DFT results

Crystal & Symmetry & expt. & Functional & Remark & Magnetic moment per atom [μB per atom] \\
\hline
ErNi4B & P6/mmm & saturation moment per atom 1.283 μB (polycrystal, magnetization) & r2SCAN & 4f moments left out & 0.00 \\
Sc$_{15}$In$_{16}$SbO$_{48}$ & R3, no. 146 & - & r2SCANh & - & 0.00 \\
IrB$_{2}$ & Pmmn, no. 59 & - & r2SCAN & - & 0.00 \\
ZrRhP & Pnma, no. 62 & - & r2SCAN & - & 0.00 \\
ScGaN$_{2}$ & Pmc2$_{1}$, no. 26 & - & r2SCAN & - & 0.00 \\
ScMnPt$_{2}$ & Fm$\bar{3}$m, no. 225 & - & r2SCAN & - & 1.18 \\
mitrofanovite Pt3Te4 & R-3m & - & rev-vdW-DF2 & - & 0.00 \\
MgP$_{4}$ & P2$_{1}$/c, no. 14 & - & r2SCAN & - & 0.00 \\
Cu24Ta7NbSe32 & P-43m & - & r2SCANh & - & 0.00 \\
double perovskite Ca$_{2}$ZnTeO$_{6}$ & - & - & r2SCAN & - & 0.00 \\
Sm$_{3}$SiS$_{6}$Cl & P2$_{1}$, no. 4 & - & r2SCAN & 4f moments left out & 0.00 \\
LiMg6ScO8 & P4/mmm & - & r2SCAN & - & 0.00 \\
ZnGeC$_{8}$O$_{8}$N$_{12}$H$_{20}$Cl$_{4}$ & P$\bar{1}$, no. 2 & - & HSE06+D3 & - & 0.00 \\
VWSe$_{4}$ & P$\bar{6}$m2, no. 187 & - & r2SCAN+rVV10 & the magnetic order is undecided & 0.17 \\
Ti$_{2}$Ni & Fd$\bar{3}$m, no. 227 & - & LDA & - & 0.00 \\
Nd2PtSi2 & C2/m & - & r2SCAN & 4f moments left out & 0.00 \\
Sr$_{2}$Pd$_{6}$As & C2/m, no. 12 & - & r2SCAN & - & 0.00 \\
BiSiTe$_{3}$ & P$\bar{3}$1m, no. 162 & - & r2SCAN+D4 & - & 0.00 \\
Mg$_{24}$ScAl$_{15}$N$_{32}$ & P1, no. 1 & - & r2SCANh & - & 0.00 \\
NbO(AsO$_{4}$) & P4/n, no. 85 & - & r2SCAN+rVV10 & - & 0.00 \\
ZrGe$_{2}$ & Cmcm, no. 63 & - & PBEsol & - & 0.00 \\
hexagonal MnSb & - & saturation moment per atom 1.76 μB (NiAs type) & r2SCAN+rVV10 & - & 1.83 \\
Zn$_{8}$MoTe$_{7}$O$_{32}$ & C2, no. 5 & - & r2SCANh & - & 0.00 \\
MnGa$_{7}$Rh$_{8}$F$_{48}$ & P$\bar{1}$, no. 2 & - & r2SCAN0 & the magnetic order is undecided & 0.06 \\
Na$_{5}$GdMo$_{4}$O$_{16}$ & I4$_{1}$/a, no. 88 & - & r2SCAN & the magnetic order is undecided & 0.27 \\
La$_{3}$GaTe$_{2}$ & Fddd, no. 70 & - & r2SCAN & - & 0.00 \\
FeNi$_{12}$Sn$_{3}$ & P4/mmm, no. 123 & - & r2SCAN & the magnetic order is undecided & 0.38 \\
Li2HgSiTe4 & I-42m & - & HSE06+D3 & - & 0.00 \\
Zn16Si16Sb31O & C2 & - & HSEsol & - & 0.00 \\
bowieite (Rh$_{2}$S$_{3}$) & - & - & r2SCAN & - & 0.00 \\
EuPd3B & Pm-3m & - & r2SCAN & - & 0.00 \\
BaBi$_{2}$O$_{6}$ & P$\bar{3}$1m, no. 162 & - & HSE06 & - & 0.00 \\